[hybrid DFT (HSE06)] monoclinic Na2Mn2PdO6 in C2/m: sizes of the largest moments within atomic spheres (Mn) = 3.31 μB
[hybrid DFT (HSE06)] tetragonal K3MnO4 in I-42m: sizes of the largest moments within atomic spheres (Mn) = 1.59 μB
[hybrid DFT (HSE06)] tetragonal RuPtIn2 in P4/mmm: sizes of the largest moments within atomic spheres (Ru) = 0.30 μB
[hybrid DFT (HSE06)] Fr2AuO2 in I4/mmm: sizes of the largest moments within atomic spheres (O) = 0.35 μB, sizes of the largest moments within atomic spheres (Au) = 0.23 μB
[hybrid DFT (HSE06)] trigonal HgVSbI6 in P312: sizes of the largest moments within atomic spheres (V) = 2.63 μB, sizes of the largest moments within atomic spheres (Hg) = 0.35 μB
[hybrid DFT (HSE06)] monoclinic YbCo(OH)2Cl2 in Pm: sizes of the largest moments within atomic spheres (Co) = 2.58 μB, sizes of the largest moments within atomic spheres (Yb) = 0.19 μB
[hybrid DFT (HSE06)] orthorhombic Co2Cr3O12 in Pbcn: sizes of the largest moments within atomic spheres (Co) = 3.03 μB, sizes of the largest moments within atomic spheres (O) = 0.17 μB
[hybrid DFT (HSE06)] CsNa2Fe3(P2O7)2Cl in C2/c: sizes of the largest moments within atomic spheres (Fe) = 3.46 μB
[hybrid DFT (HSE06)] trigonal Li2Tl3MoF9 in P-3m1: sizes of the largest moments within atomic spheres (Mo) = 1.12 μB
[hybrid DFT (HSE06)] CaTi2O4-type FeCr2O4: sizes of the largest moments within atomic spheres (Fe) = 3.47 μB, sizes of the largest moments within atomic spheres (Cr) = 2.43 μB
[hybrid DFT (HSE06)] monoclinic FeGeO3 in C2/c: sizes of the largest moments within atomic spheres (Fe) = 3.49 μB
[hybrid DFT (HSE06)] Rh3Sb in I4/mmm: sizes of the largest moments within atomic spheres (Rh) = 0.98 μB
[hybrid DFT (HSE06)] Sr3Ca5Mn8O21 in P1: sizes of the largest moments within atomic spheres (Mn) = 3.29 μB, sizes of the largest moments within atomic spheres (O) = 0.13 μB
[hybrid DFT (HSE06)] rhombohedral MgMnO3 in R-3: sizes of the largest moments within atomic spheres (Mn) = 2.65 μB; vs experiment: ordered moment = 2.527 μB (for Mn, 3 K, powder neutron diffraction)
[hybrid DFT (HSE06)] tetragonal LaCuO3 in P4/mbm: sizes of the largest moments within atomic spheres (Cu) = 0.98 μB
[hybrid DFT (HSE06)] orthorhombic CuFeBr4 in C2221: sizes of the largest moments within atomic spheres (Fe) = 3.90 μB, sizes of the largest moments within atomic spheres (Br) = 0.13 μB
[hybrid DFT (HSE06)] rhombohedral BiFeO3: sizes of the largest moments within atomic spheres (Fe) = 3.95 μB; vs experiment: ordered moment = 4.11 μB (rhombohedrally distorted perovskite, single crystal, for Fe)
[hybrid DFT (HSE06)] monoclinic Na2CeMnCl8 in P2/m: sizes of the largest moments within atomic spheres (Mn) = 4.40 μB
[hybrid DFT (HSE06)] Ba2HoCu3O7 in Pmmm (remark: 4f moments left out): sizes of the largest moments within atomic spheres (Cu) = 0.66 μB
[hybrid DFT (HSE06)] orthorhombic Li2VTeO6 in Pnn2: sizes of the largest moments within atomic spheres (V) = 0.79 μB
[hybrid DFT (HSE06)] monoclinic MnSb3(PO4)4 in Pm: sizes of the largest moments within atomic spheres (Mn) = 3.50 μB
[hybrid DFT (HSE06)] Na3MnIn3O8 in R-3m: sizes of the largest moments within atomic spheres (Mn) = 2.77 μB
[hybrid DFT (HSE06)] monoclinic CuSbBO5 in C2/c: sizes of the largest moments within atomic spheres (Cu) = 0.74 μB
[hybrid DFT (HSE06)] rhombohedral Rb2KVI6 in R-3: sizes of the largest moments within atomic spheres (V) = 1.98 μB